{"formula": "TiO2", "sg": "P3221", "case": "-1.6% uniaxial strain along [1-100]", "xc": "Buckingham (force field)", "E(ε) − E(0) [meV per atom]": 0.500, "applied uniaxial stress (σ > 0 for tension) [GPa]": -0.471}
{"formula": "BaB6", "sg": "Pm-3m, cubic", "xc": "RPBE+D3", "volume [Å³ per atom]": 11.2, "expt.": "volume 11.11 Å³/atom (diffraction)"}
{"formula": "rock-salt HfC", "sg": "Fm-3m", "case": "-3% biaxial strain in the (001) plane", "xc": "RPBE", "remark": "without LO-TO splitting", "top zone-centre optical mode [cm⁻¹]": 503}
{"formula": "Ga4TeSeS2", "sg": "P3m1", "xc": "DFT-r2SCAN", "computed E_gap [eV]": 0.69}
{"formula": "V4N", "sg": "Pm-3m, cubic", "xc": "BLYP", "volume [Å³ per atom]": 12.6}
{"formula": "InGaAsSb", "sg": "P3m1, trigonal", "case": "+0.5% biaxial strain parallel to (0001)", "xc": "PET-MAD-S 1.6 (machine-learned potential)", "E(ε) − E(0) [meV per atom]": 0.444, "mean in-plane stress (negative in compression) [GPa]": 0.487}
{"formula": "Zn2SiGeN4", "sg": "Pc", "case": "+1% biaxial strain in the (001) plane", "xc": "mBJ", "electron effective mass [m_e]": 0.30}
{"formula": "ordered AlP0.5As0.5", "sg": "R3m, rhombohedral", "case": "+1.5% [0001] uniaxial strain", "xc": "PET-MAD-S 1.6+D3(BJ) (machine-learned potential)", "E(ε) − E(0) [meV per atom]": 2.020, "applied uniaxial stress (σ > 0 for tension) [GPa]": 2.029}